compound  symmetry  theory  volume per atom [Å³/atom]  experiment
orthorhombic SnO2  Fddd  r²SCAN  13.7  SnO2 (P42/mnm): volume = 11.92 Å³/atom (diffraction)
tetragonal SrAgGe3  I4mm  HSE  22.1  -